First-principles data

Crystal & Space group & Theory & Atomic volume [Å³/atom] & measured \\
\hline
Ni₉Se₈ & Fm3̄m & r²SCAN & 16.9 & - \\
Hf6BP2 & P-62m & r²SCAN & 17.1 & - \\
LaCoAsN & P4/nmm & r²SCAN & 15.8 & - \\
orthorhombic HoNiO₃ & - & r²SCAN+U & 10.5 & volume = 10.60 Å³/atom (diffraction) \\
Pd₇In₅ & C2/m & r²SCAN & 17.8 & - \\
TaMn₂ & P6₃/mmc & r²SCAN & 14.2 & volume = 13.26 Å³/atom (diffraction) \\
Sr₂RhPt₃ & R3̄m & r²SCAN & 19.6 & - \\
Ra₂MgNpO₆ & Fm3̄m & r²SCAN & 15.2 & - \\
SrCa3Co & P21/m & r²SCAN & 38.5 & - \\
Cs₂AuBr₇ & I4/mmm & r²SCAN+rVV10 & 35.8 & - \\
Sc₂ZrNbO & P4/mmm & r²SCAN & 17.5 & - \\
CuGa & P6/mmm & r²SCAN & 15.1 & - \\
RbKMgCl₄ & I4mm & r²SCAN+rVV10 & 27.4 & - \\
SrSbO₂F & P2₁/m & r²SCAN & 18.9 & - \\
Gd₃AcV₄O₁₆ & C222 & r²SCAN & 14.4 & - \\
Rb₃CePu₂O₉ & Cm & r²SCAN+U & 16.6 & - \\